{"compound": "Al₃AgAs₂Te₂", "space_group": "P4̄m2", "method": "LDA", "calculated smallest direct gap [eV]": 0.753}
{"compound": "Y2ScCu3O6", "space_group": "C2/m", "method": "GGA-PBEsol", "lowest optical phonon at the zone centre (negative if imaginary) [cm⁻¹]": 33.02, "mean electronic relative permittivity": 5.396, "long-wavelength refractive index (mean over directions)": 2.323}
{"compound": "r-boron nitride", "system": "pressure: 3 GPa", "method": "rev-vdW-DF2", "volume [Å³/atom]": 8.3, "expt.": "BN (F-43m) at ambient pressure: volume = 5.91 Å³/atom (diffraction)"}
{"compound": "silver aluminium oxide (AgAlO₂)", "space_group": "P3m1", "method": "r²SCAN", "lowest optical phonon at the zone centre (negative if imaginary) [cm⁻¹]": -41.19, "mean electronic relative permittivity": 5.018, "long-wavelength refractive index (mean over directions)": 2.240, "birefringence (extraordinary less ordinary index)": 0.127}
{"compound": "MoWTaZr", "space_group": "Pm", "method": "HSE06", "calculated band gap [eV]": 0.00}
{"compound": "ZnCdMg₂Te₄", "space_group": "P4̄m2", "system": "pressure: 1.5 GPa", "method": "rSCAN", "volume [Å³/atom]": 31.7}
{"compound": "NiRhLa₂B₂N₂", "space_group": "P4̄m2", "method": "GGA-PBEsol", "volume [Å³/atom]": 13.1}
{"compound": "Sc₄SiGe₃", "space_group": "Cm", "method": "rSCAN", "remark": "doubtful: it includes the strain energy of another functional's geometry", "formation energy [eV/atom]": -0.90}